Computed values

CuCrTe2 (R-3m) / r²SCAN / ΔE_f: -0.17 eV/atom
C14H8Se2 (No. 14) / HSE06+D3 / calculated lowest direct bandgap: 3.216 eV
C26H12F2N2O4 (No. 14), at 0.5 GPa / HISS / calculated bandgap energy: 2.67 eV
SrB2MnO6 (No. 148), spins 120° spiral / PBEsol / mean nearest-neighbour (NN) spacing: 1.546 Å
Pd2S (P63/mmc) / HSE06 / calculated bandgap energy: 0.00 eV
Heusler LuNi2Sn (Fm-3m) / PBEsol / elastic stiffness constant C44: 54.55 GPa / ν (Hill average): 0.342 / polycrystalline longitudinal sound velocity: 4.269 km/s / aggregate shear-wave velocity V_S: 2.093 km/s / θ_D from elastic constants: 279.6 K
C22H12S4 (P-1) / LDA / effective mass of electrons: 3.80 m_e
TiSn3SSe7 (No. 156) / HSE06+D3 / mean atomic volume: 25.2 Å^3/atom
Zr4S2Se5Te (P3m1) / r²SCAN / reflectivity at 589 nm: 38.55 % / index of refraction n for 589 nm light: 3.657 / Im(ñ) at 589 nm: 1.454 / index of refraction n for 193 nm light: 1.716 / Im(ñ) at 193 nm: 1.953
C10H20MgO12 (No. 2), at 1.5 GPa / r2SCAN+D3(BJ) / cell length a: 5.232 Å / cell parameter along the b axis: 6.358 Å / lattice parameter c: 11.03 Å / volumetric mass density: 1.754 g/cc / mean nearest-neighbour (NN) spacing: 1.113 Å / shortest bond length from H to its first coordination sphere: 0.969 Å; vs observed: C10H20MgO12 (P-1): a = 5.568, b = 6.366, c = 11.62 Å (296 K, X-ray diffraction, on the paper's own axes)
KBiSSe (No. 160), R3m order with 50% unlike pairs / r²SCAN / hole effective mass (harmonic mean over directions): 1.558 m_e / energy relative to the R3m ordering with 33% unlike pairs: 0.518 meV atom⁻¹
CdHg2ZnTe4 (No. 82), -0.8% biaxial strain in the (001) plane / PBEsol / mean atomic volume: 32.5 Å^3/atom
InAl3As3Sb (No. 38) / HSE06 / cell length a: 4.170 Å / cell parameter along the b axis: 8.351 Å / lattice parameter c: 11.82 Å / volumetric mass density: 4.376 g/cc / mean nearest-neighbour (NN) spacing: 2.499 Å
Pb4S3Te (No. 12), +0.75% uniaxial strain along [100] / PBEsol / effective mass of electrons: 0.12 m_e
LiO2Cl (No. 63) / PBEsol / ΔE_f: -0.79 eV/atom
B2 MnPd, -3% biaxial strain in the (111) plane / r²SCAN (remark: not the ground state) / calculated bandgap energy: 0.00 eV; vs observed: unstrained MnPd (P4/mmm): band gap 0 eV (metallic, no gap)
WNi3 (No. 194), +1.2% biaxial strain in the (11-20) plane / PBEsol / DOS within ~0.2 eV of E_F: 0.940 states/eV per atom / E_strained − E_unstrained: 4.348 meV atom⁻¹ / mean biaxial stress (tension positive): 5.319 GPa
Y2AuIr (Fm-3m) / PET-MAD-S 1.6 (machine-learned potential) / G_Hill: 35.01 GPa / aggregate Young's modulus Y (VRH): 93.47 GPa / elastic stiffness constant C11: 145.4 GPa / elastic stiffness constant C12: 68.84 GPa / elastic stiffness constant C44: 33.00 GPa / ν (Hill average): 0.335
ScBi2Sb (No. 36) / PBEsol / B_0: 58 GPa
Sn2GeSi5 (No. 38) / TASK / hole effective mass (harmonic mean over directions): 0.151 m_e
UAs2 (Pnma) / PBEsol / mean atomic volume: 20.6 Å^3/atom; vs observed: UAs2 (P4/nmm): volume 21.15 Å³/atom (diffraction)
neptunium(IV) chloride (No. 141) / r²SCAN / net magnetization: 0.60 μB/atom
Na2BaSrB2O6 (No. 8), +1% biaxial strain in the (100) plane / HSE06 / effective mass of electrons: 0.51 m_e
W2NiAg (No. 25), at 4 GPa / EAM (force field) / mean atomic volume: 15.7 Å^3/atom